Q: What does mTASK give for MoWO$_{6}$ (space group R3m)?
A: The electron effective mass is 0.86 m₀.

Task: estimate the r²SCAN result for pre-perovskite lead titanate (space group I4/m) (at 10 GPa).
Answer: hole eff. mass (directional harmonic avg.) 0.945 m₀

Q: What does r²SCAN give for Zn$_{2}$BeSeTe$_{2}$ (space group P3m1) (remark: without LO-TO splitting)?
A: The top zone-centre optical mode is 509 cm-1.

Task: estimate the SevenNet-l3i5 (machine-learned potential) result for lanthanum cuprate (space group Cmce) (+1.5% (001) biaxial strain).
Answer: volume per atom 14.1 Å³ per atom
When unstrained La2CuO4 (Cmce) is measured, the volume is 13.63 Å³/atom (diffraction).

Q: What does GGA-PBEsol give for TaRb$_{2}$FrTe$_{4}$ (space group I-42m) (I-42m-type ordering)?
A: The volume per atom is 43.7 Å³ per atom.

Task: estimate the GGA-PBEsol result for BaCrO4 (space group I41/a) (at 5 GPa).
Answer: volume per atom 14.4 Å³ per atom
Measurements on BaCrO4 (Pnma) at ambient pressure find a volume of 15.38 Å³/atom (diffraction).

Task: estimate the HSEsol result for La2O2S (space group P-3m1) (on the lattice of Pr2O2S).
Answer: theoretical smallest direct gap 4.614 eV

Q: What does WC give for YInAl2O6 (space group Cm)?
A: The theoretical band-gap energy is 2.39 eV.